B2 AlCo | PET-MAD-S 1.6 (machine-learned potential) | bulk modulus 161 GPa [lab value: bulk modulus = 162 GPa]
N2W [No. 187] | PBEsol | bulk modulus 378 GPa
cubic CdCl3Cs [No. 221] | PET-MAD-S 1.6 (machine-learned potential) | bulk modulus 34 GPa
fcc Ca [Fm-3m] | MACE-MPA-0 (machine-learned potential) | bulk modulus 16 GPa [lab value: bulk modulus = 17.5 GPa (298 K)]
ordered Cd0.3Hg0.5Zn0.2Te [No. 1] | Stillinger-Weber (force field) | bulk modulus 44 GPa
MgCdZn2O4 [Pm] | SevenNet-0+D3(BJ) (machine-learned potential) | bulk modulus 123 GPa
YSc2In2N5 [C2/m] | PBEsol | bulk modulus 185 GPa
ordered Zn0.5Cd0.5O [No. 115] | WC | bulk modulus 125 GPa
ordered In0.75Ga0.25Sb [No. 215] | PBEsol | bulk modulus 45 GPa
HfScW2VMo [Cm] | PET-MAD-S 1.6 (machine-learned potential) | bulk modulus 162 GPa
TaNbGa6 [C2/m] | PET-OMAD-S (machine-learned potential) | bulk modulus 128 GPa
CNZr3 [No. 161] | PET-OMat-S (machine-learned potential) | bulk modulus 176 GPa
ordered Al0.125In0.125Ga0.75Sb [No. 216] | PET-OMat-S (machine-learned potential) | bulk modulus 41 GPa
ordered GaSe0.75S0.25 [No. 8] | r2SCAN+D3(BJ) | bulk modulus 32 GPa
NaLiCu2Se2 [P4mm] | optB88-vdW | bulk modulus 45 GPa
ordered Sc0.5Al0.5N [No. 5] | PBE | bulk modulus 215 GPa
Ga3Sn [No. 8] | PET-OMat-S (machine-learned potential) | bulk modulus 42 GPa
AlIn3 [Pm-3m] | PBE | bulk modulus 39 GPa
ordered Sn0.375Si0.125Ge0.5 [No. 215] | GFN1-xTB (tight binding) | bulk modulus 69 GPa
In2Ga3As3N2 [C2] | PET-MAD-S 1.6 (machine-learned potential) | bulk modulus 87 GPa
ordered CsPbBr2.5Cl0.5 [No. 139] | MACE-MPA-0+D3(BJ) (machine-learned potential) | bulk modulus 22 GPa
BeSTeZn [No. 8] | PBEsol | bulk modulus 68 GPa
InO2S2Ta [No. 65] | PBE | bulk modulus 106 GPa
Al6BGaP8 [No. 216] | GFN1-xTB (tight binding) | bulk modulus 77 GPa